monoclinic CdZnW2O8 (P2) by PET-OMat-S (machine-learned potential) (remark: without LO-TO splitting) => top zone-centre optical mode 836 1/cm
Cd2SSe (P3m1) by r2SCAN meta-GGA (remark: without LO-TO splitting) => top zone-centre optical mode 261 1/cm
rhombohedral Ti2RuFeO6 (R3) by CHGNet 0.3.0 (machine-learned potential) (remark: without LO-TO splitting) => top zone-centre optical mode 466 1/cm
orthorhombic P (Cmce) by DFT-LDA (remark: without LO-TO splitting) => top zone-centre optical mode 456 1/cm; vs experimental value: highest zone-centre phonon = 467 cm⁻¹ (orthorhombic A17 black phosphorus, Raman)
TlSe-type TlInS2 (I4/mcm) by SevenNet-l3i5 (machine-learned potential) (remark: without LO-TO splitting) => top zone-centre optical mode 304 1/cm
tetragonal GeVCSn (P-4m2) by PET-OMat-S (machine-learned potential) (remark: without LO-TO splitting) => top zone-centre optical mode 602 1/cm
cubic Mg3As2 (Pn-3m), +2.4% (001) biaxial strain, out-of-plane dimension fixed by GGA-PBEsol (remark: without LO-TO splitting) => top zone-centre optical mode 345 1/cm
trigonal InGaPAs (P3m1), -1.2% (0001) biaxial strain by GFN1-xTB (tight binding) (remark: without LO-TO splitting) => top zone-centre optical mode 323 1/cm
monoclinic LuNbO4 (P2_1) by MACE-MPA-0 (machine-learned potential) (remark: without LO-TO splitting) => top zone-centre optical mode 733 1/cm
rock-salt ZrN (Fm-3m) by RPBE (remark: without LO-TO splitting) => top zone-centre optical mode 465 1/cm
orthorhombic Cs2Se3 (Cmc2_1) by GGA-PBEsol (remark: without LO-TO splitting) => top zone-centre optical mode 242 1/cm
ordered MoS0.5Se1.5, nanosheet, uniaxial ε = +2% along the shortest lattice translation by SevenNet-0 (machine-learned potential) (remark: without LO-TO splitting) => top zone-centre optical mode 382 1/cm
orthorhombic TiPdSi2 (Pmmm) by GGA-PBEsol (remark: without LO-TO splitting) => top zone-centre optical mode 358 1/cm
AlN, under uniaxial strain of -1% in the [0001] direction by PET-OMat-S (machine-learned potential) (remark: without LO-TO splitting) => top zone-centre optical mode 715 1/cm; vs experimental value: AlN (F-43m): highest zone-centre phonon = 646 cm⁻¹ (film, infrared spectroscopic ellipsometry)
cubic WNb (Pm-3m), with the lattice vectors of WMo by GGA-PBEsol (remark: without LO-TO splitting) => top zone-centre optical mode 261 1/cm
trigonal K2Sb2Al2O7 (P-3m1), +1.2% [1-100]/[0001] shear strain by r2SCAN+D3(BJ)-ATM (remark: without LO-TO splitting) => top zone-centre optical mode 1012 1/cm
nitratine (NaNO3) (R-3c) by GGA-PBE (remark: without LO-TO splitting) => top zone-centre optical mode 1340 1/cm; vs experimental value: NaNO3 (R-3c): highest zone-centre phonon = 1384 cm⁻¹ (powder, film, micro-Raman)
2H-SnS2 (P-3m1), +1% biaxial strain in the (0001) plane, other dimensions held by vdW-DF-cx (remark: without LO-TO splitting) => top zone-centre optical mode 324 1/cm; vs experimental value: unstrained SnS2 (P-3m1): highest zone-centre phonon = 339 cm⁻¹ (single crystal, room-temperature far-infrared reflectivity)
trigonal Ge7C (P3m1) by PET-OMAD-S (machine-learned potential) (remark: without LO-TO splitting) => top zone-centre optical mode 611 1/cm
gray antimony (Sb), +1% (0001) biaxial strain by GGA-PBE (remark: without LO-TO splitting) => top zone-centre optical mode 142 1/cm; vs experimental value: unstrained Sb (R-3m): highest zone-centre phonon = 150.8 cm⁻¹ (single crystal, 290 K, femtosecond pump-probe reflectivity)
trigonal CaAl2Si2 (P-3m1), +3% (0001) biaxial strain, out-of-plane dimension fixed by r2SCAN meta-GGA (remark: without LO-TO splitting) => top zone-centre optical mode 348 1/cm
ZnO, at a pressure of 5 GPa by GGA-PBE (remark: without LO-TO splitting) => top zone-centre optical mode 536 1/cm; vs experimental value: ZnO (P63mc) at ambient pressure: highest zone-centre phonon = 551.7 cm⁻¹ (single crystal, 10 K, inelastic neutron scattering)
orthorhombic In2NP (Pmn2_1) by GGA-PBEsol (remark: without LO-TO splitting) => top zone-centre optical mode 500 1/cm
zinc-blende InAs (F-43m), +1% biaxial strain in the (001) plane by PET-OMat-S (machine-learned potential) (remark: without LO-TO splitting) => top zone-centre optical mode 197 1/cm; vs experimental value: unstrained InAs (F-43m): highest zone-centre phonon = 214.8 cm⁻¹